DFT results

Formula  Space group  System  Theory  Remark  Volume [Å³ per atom]  lab value
CaMg2Sb2  P-3m1  -1% uniaxial deformation along [11-20]  DFT-PBE  -  28.7  unstrained CaMg2Sb2 (P-3m1): volume = 28.51 Å³/atom (diffraction)
Mn2PI  P-6m2  -  PET-OMat-S (machine-learned potential)  not the ground state  19.3  -
TiPtSe4  P2/m  P = 2 GPa  DFT (LDA)  -  19.8  -
CsLaCl4  R-3m  P = 6 GPa  DFT-PBEsol  -  27.6  -
Li2InN  Cmcm  -  DFT (LDA)  doubtful: it relaxed to a cell whose proportions differ from the given one's by over 8%  12.5  -
CdMgSSe  P3m1  +0.5% uniaxial strain along [1-100]  DFT-PBE  -  26.3  -
CoFe  R-3m  -  DFT-PBEsol  -  10.7  CoFe (Pm-3m): volume = 11.66 Å³/atom (diffraction)
LT-TiPtGe  -  -  DFT-r2SCAN  -  17.5  -
Tl2Y2S3O  Pm  -2% biaxial strain in the (001) plane  DFT-PBEsol  -  23.0  -
Gd3YNi4Sb4  P-43m  P = 12 GPa  DFT-r2SCAN  -  19.4  -
tetragonal SrTiO3  I4/mcm  -  PET-MAD-S 1.6 (machine-learned potential)  -  11.9  volume = 11.84 Å³/atom (diffraction)
MnFe2Ni9  P-3m1  +3% biaxial strain in the (0001) plane  SevenNet-l3i5 (machine-learned potential)  -  11.5  -